| formula | space group | case | functional | remark | highest optical phonon frequency at Γ [cm⁻¹] | measured |
|---|---|---|---|---|---|---|
| VTiGe | I4/mmm | - | GGA-PBEsol | without LO-TO splitting | 326 | - |
| AgSc2F8 | C2/m | - | HSE | without LO-TO splitting | 532 | - |
| Ni2PtCoFe2 | P4mm | -2.4% biaxial strain in the (110) plane, other dimensions held | PET-OMat-S (machine-learned potential) | without LO-TO splitting | 294 | - |
| B4PAsSb2 | Pmm2 | at 4 GPa | HSE | without LO-TO splitting | 747 | - |
| ZnPtHfMg | F-43m | +1.5% biaxial strain in the (001) plane, other dimensions held | GGA-PBEsol | without LO-TO splitting | 262 | - |
| Al2SbAs | P4/mmm | +2.4% uniaxial strain along [110], other dimensions held | GGA-PBEsol | without LO-TO splitting | 277 | - |
| AuV5 | Cmmm | - | HSE | without LO-TO splitting | 320 | - |
| Cu4AgZr | F-43m | - | EAM (force field) | without LO-TO splitting | 357 | - |
| InLa | Cmcm | - | MACE-MPA-0 (machine-learned potential) | without LO-TO splitting | 128 | - |
| Sn2CuNiCo | P3m1 | +2% biaxial strain in the (11-20) plane | GGA-PBEsol | without LO-TO splitting | 269 | - |
| Pt3Ca2Si | R-3m | - | GGA-PBEsol | without LO-TO splitting | 280 | - |
| CsRbS | P4/nmm | - | GGA-PBEsol | without LO-TO splitting | 204 | - |
| HfNb2Mo | P4/mmm | +1.5% shear strain between [001] and [100] | PET-OMAD-S (machine-learned potential) | without LO-TO splitting | 212 | - |
| Sc2O2S | C2/c | - | r²SCAN | without LO-TO splitting | 612 | - |
| SrZn2As2 | P-3m1 | - | GGA-PBEsol | without LO-TO splitting | 197 | - |
| Ga2Zn2O5 | R3m | on the lattice of Cd2Ga2O5 | MACE-MPA-0+D3(BJ) (machine-learned potential) | without LO-TO splitting | 533 | - |
| Co7Ti | Fm-3m | on the lattice of TiRh7 | r²SCAN | doubtful; without LO-TO splitting | 211 | - |
| MoTi2GeSi5 | C2 | - | PET-MAD-S 1.6 (machine-learned potential) | without LO-TO splitting | 384 | - |
| Ta2Se | P4/nmm | +2.4% uniaxial strain along [100] | optB88-vdW | without LO-TO splitting | 207 | - |
| C4N6 | Cmce | - | r2SCAN+D3(BJ) | without LO-TO splitting | 2341 | - |
| L10 CuAu | P4/mmm | +2% uniaxial strain along [100], other dimensions held | EAM (force field) | without LO-TO splitting | 205 | - |
| half-Heusler ZrNiGe | F-43m | +1.5% biaxial strain in the (001) plane | r²SCAN | without LO-TO splitting | 245 | - |
| Cu2ScLuO2Se2 | P4mm | - | MACE-MPA-0 (machine-learned potential) | without LO-TO splitting | 490 | - |
| InZr2N MAX phase | - | +1.5% uniaxial strain along [0001] | GGA-PBEsol | without LO-TO splitting | 527 | - |
| AuCd-type PtMo | - | +1% uniaxial strain along [001], other dimensions held | HSE | without LO-TO splitting | 223 | - |
| Hf2PdSi2 | Immm | at 1.5 GPa | r²SCAN | without LO-TO splitting | 468 | - |
| Sn4BN3 | Pm-3m | - | AM05 | without LO-TO splitting | 530 | - |
| TlRbS2 | P-6m2 | - | GGA-PBEsol | without LO-TO splitting | 486 | - |
| zinc-blende BAs | - | +1% uniaxial strain along [001] | r²SCAN | without LO-TO splitting | 695 | unstrained BAs (zinc blende, F-43m): highest zone-centre phonon 698 cm⁻¹ (single crystal, 294 K, Raman spectroscopy) |
| NiV2 | Fmmm | - | GGA-PBEsol | without LO-TO splitting | 293 | - |
| TiO2 | Pna21 | - | r²SCAN | without LO-TO splitting | 1010 | TiO2 (rutile, P42/mnm): highest zone-centre phonon 24.78 THz (B2g mode, Raman scattering) |
| Rb3AuI2 | I4/mmm | - | r²SCAN | without LO-TO splitting | 85 | - |